Calculated properties

PET-OMAD-S (machine-learned potential) gives Cu3Au-type Cu₃Pd a V/N of 12.2 Å^3/atom. In experiments on it, the volume is 12.56 Å³/atom (diffraction).